Simulation summary

formula & symmetry & functional & remark & result & experiment \\
\hline
V3Pd4 & P6/mmm & DFT (LDA) & - & formation energy -0.19 eV per atom & - \\
BaSnS3 & C2/m & DFT-r2SCAN & - & volume 26.3 Å³ per atom & - \\
BeH2 & I-42d & DFT-PBEsol & - & volume 7.6 Å³ per atom & BeH2 (Ibam): volume = 8.09 Å³/atom (diffraction) \\
Ca2Cu3 & P-3m1 & DFT-PBEsol & - & bulk modulus 40 GPa & - \\
YZrSb2 & C2/m & DFT-r2SCAN & - & lattice constant a 7.332 Å; lattice constant b 4.231 Å; lattice constant c 7.414 Å; density 6.480 g/cm³; mean distance to the nearest neighbour 2.978 Å; mean distance from Sb to its 6 nearest neighbours 3.006 Å & - \\
InSiS3 & C2/m & DFT (LDA) & - & formation energy -0.67 eV per atom & - \\
CoIn2SnBi & P3m1 & DFT-r2SCAN & - & lowest optical phonon at the zone centre (negative if imaginary) 51.66 cm⁻¹ & - \\
SrMg2Sn2 & I4/mmm & DFT-HSE06 & - & lowest optical phonon at the zone centre (negative if imaginary) 28.35 cm⁻¹ & - \\
Mn2AlB2 MAB phase & Cmmm & DFT-r2SCAN & - & computed band gap 0.00 eV & band gap = 0 eV (metallic, no gap) \\
B2 MgSc & Pm-3m & DFT-PBEsol & - & bulk modulus 52 GPa & - \\
TaPt & Pmma & DFT-HSE06 & - & lowest optical phonon at the zone centre (negative if imaginary) 49.93 cm⁻¹ & - \\
Ba2Ag2S2Se & C2/m & N12 & doubtful & static dielectric constant 12.9 & - \\